Within PET-MAD-S 1.6 (machine-learned potential), arsenopyrite-type RhSb$_{2}$ (uniaxially strained by +2.4% along [100]) is found to have a ΔE vs. the undeformed cell of 5.874 meV per atom and a uniaxial stress σ (positive in tension) of 3.529 GPa.

cubic HgGeH$_{6}$ in Fm-3m was studied in rMS-RPBEl, where its volume per atom equals 12 Å³ per atom.

Within LDA, Au4Ag2Sn3 in C2/m is found to have an electronic density of states near the Fermi level (within about 0.2 eV) of 0.307 states/eV per atom.

IrCu11 in C2/m was studied in r²SCAN, where its electronic density of states near the Fermi level (within about 0.4 eV) equals 0.369 states/eV per atom, its isotropic shear modulus μ (Hill approximation) equals 58.10 GPa, its Hill-averaged Young's modulus equals 157.1 GPa, its Poisson's ratio (Hill) equals 0.352, its v$_{L}$ (polycrystal) equals 4.916 km s⁻¹ and its polycrystalline transverse sound velocity equals 2.352 km s⁻¹.

TiMo2TaSi4 in Pmm2 (+2.4% biaxial strain in the (100) plane) was studied in r²SCAN, where its electronic density of states near the Fermi level (within about 0.2 eV) equals 0.443 states/eV per atom and its average in-plane normal stress (+ tensile, − compressive) equals 6.583 GPa.

In experiments on unstrained CuMnO2 (triclinic, magnetically ordered, P-1), the ordered moment is 3.05 μB (powder, for Mn, earlier neutron diffraction). triclinic CuMnO$_{2}$ in P-1 (uniaxially strained by +1% along [100]) was studied in r²SCAN, where its maximum local spin moment equals 3.708 μB, its ΔE vs. the undeformed cell equals 0.646 meV per atom and its uniaxial stress σ (positive in tension) equals 2.103 GPa.

Within LDA, Pb6SSe2Te3 in C2/m (remark: doubtful: it includes the strain energy of another functional's geometry) is found to have a formation energy of -0.4 eV/atom.

Within r2SCAN+rVV10, trigonal Sn$_{3}$SSe$_{3}$Te$_{2}$ in P3m1 (P3m1 configuration, 0% heteroatomic pairs) (remark: doubtful: it includes the strain energy of another functional's geometry) is found to have a formation energy of -0.3 eV/atom.